First-principles data

[LDA] BiMgO3 (R-3) (remark: doubtful: it includes the strain energy of another functional's geometry): formation energy = -1.98 eV per atom
[optB88-vdW] TaVGe4 (C2/m), P = 5 GPa: density of states within about 0.2 eV of the Fermi level = 0.381 states/eV per atom
[HSE06] TaNO (I41md), -0.75% biaxial strain in the (001) plane: calculated band gap = 2.66 eV; vs measured: unstrained TaNO (P21/c): band gap 2.4 eV (powder, metal-loaded photocatalyst)
[optB88-vdW] L12 Pt3Cr: density of states within about 0.2 eV of the Fermi level = 1.307 states/eV per atom, mean Fermi velocity = 3.126 10⁵ m/s, spin polarisation near the Fermi level = 54.59 %, largest spin moment on one atom = 2.958 μB; vs measured: ordered moment 2.88 μB (for Cr, polarized neutron diffraction)
[r2SCAN] Sc2Co2RuIr (C2/m): magnetic moment = 0.63 μB per atom
[HSE06+D3] VNO5 (P4/nmm): lowest optical phonon at the zone centre (negative if imaginary) = -135.4 cm⁻¹
[BEEF-vdW] Al6Co4NbTa (I4/mmm), (100)-plane biaxial strain: +0.5%: volume = 13.4 Å³ per atom
[OFR2] Pt2SeS (Fmmm), -0.75% uniaxial strain along [100]: energy relative to the unstrained cell = 0.508 meV/atom, uniaxial stress, positive in tension = -0.989 GPa
[WC] HfSrO3 (R3c), at the lattice parameters of CaHfO3: calculated band gap = 4.15 eV; vs measured: unstrained HfSrO3 (cubic perovskite, Pm-3m): band gap 6.1 eV
[r2SCAN+rVV10] CdGe2I6 (C2/m): density = 5.256 g/cm³, mean distance to the nearest neighbour = 2.989 Å, lattice constant a = 18.45 Å, lattice constant b = 4.232 Å, lattice constant c = 8.484 Å, β of the conventional cell = 103.6 °
[PBEsol] GaVO4 (I-4): electron effective mass = 2.31 electron masses
[r2SCAN] ordered In0.4Al0.6N (R3m), P = 20 GPa: lowest optical phonon at the zone centre (negative if imaginary) = 53.22 cm⁻¹, mean electronic relative permittivity = 5.134, long-wavelength refractive index (mean over directions) = 2.266
[PBEsol] InCuPd4 (P3m1), at the lattice parameters of Ag4CuIn: resistivity times mean free path, ρλ (in the basal plane) = 8.178 10⁻¹⁶ Ω m², resistivity times mean free path, ρλ (along c) = 20.81 10⁻¹⁶ Ω m²
[MACE-MPA-0+D3(BJ) (machine-learned potential)] B4As3N (P-43m): energy of mixing from BN and BAs in the F-43m structure = 415.8 meV/atom
[HSE06] ZrV2C2 (R-3m): formation energy = -0.66 eV per atom
[r2SCAN+rVV10] ZrLu2N2 (R-3m): density of states within about 0.2 eV of the Fermi level = 0.439 states/eV per atom
[PBEsol] AlScIrPt (F-43m): density of states within about 0.2 eV of the Fermi level = 0.587 states/eV per atom, mean Fermi velocity = 5.116 10⁵ m/s, Drude plasma energy (mean over directions) = 5.753 eV, resistivity times mean free path, ρλ (mean over directions) = 9.322 10⁻¹⁶ Ω m²
[r2SCAN+rVV10+SOC] HP-Bi2O3, (10-10)-plane biaxial strain: +1.6%: volume = 16.0 Å³ per atom; vs measured: unstrained Bi2O3 (P-421c): volume 16.91 Å³/atom (diffraction)
[r2SCAN] BiVO5 (C2/c) (remark: doubtful: two programs disagree under PBEsol): electron effective mass = 1.18 electron masses
[r2SCAN] Hg3BeTe4 (I-42m) (remark: without LO-TO splitting): highest zone-center phonon = 411 cm⁻¹
[PBEsol] Ti2TaN3 (P31m): formation energy = -1.22 eV per atom
[HSE06] ZnPtTi (P4/nmm): volume = 15.8 Å³ per atom
[r2SCAN] RhW (Pmma): density of states within about 0.2 eV of the Fermi level = 0.712 states/eV per atom, mean Fermi velocity = 5.394 10⁵ m/s, shear modulus (Hill average) = 153.2 GPa, Young's modulus (Hill average) = 395.3 GPa, Poisson's ratio (Hill average) = 0.290, longitudinal speed of sound in a polycrystal = 5.640 km/s
[HSE06] TaNb3AsBi3 (Pmm2), uniaxial [010] strain of +2.4%, laterally clamped: density of states within about 0.2 eV of the Fermi level = 0.215 states/eV per atom, energy relative to the unstrained cell = 7.705 meV/atom, uniaxial stress, positive in tension = 4.738 GPa